Calculated properties

Ta5Mo4Fe (P4/mmm), pH: 1 by a Pourbaix diagram (r2SCAN, with tabulated energies of ions and oxides) => Pourbaix decomposition energy at pH 1 and 0.3 V 3.38 eV per atom, fraction of non-O, non-H atoms dissolved or released as gas at pH 1 and 0.3 V 10 %, volume of O-bearing solid corrosion products normalized to the volume of material consumed (pH 1, 0.3 V) 2.4
ScHf6N (C2/c), pH: 1 by a Pourbaix diagram (r2SCAN, with tabulated energies of ions and oxides) => Pourbaix decomposition energy at pH 1 and 0.3 V 6.13 eV per atom, fraction of non-O, non-H atoms dissolved or released as gas at pH 1 and 0.3 V 25 %, volume of O-bearing solid corrosion products normalized to the volume of material consumed (pH 1, 0.3 V) 1.3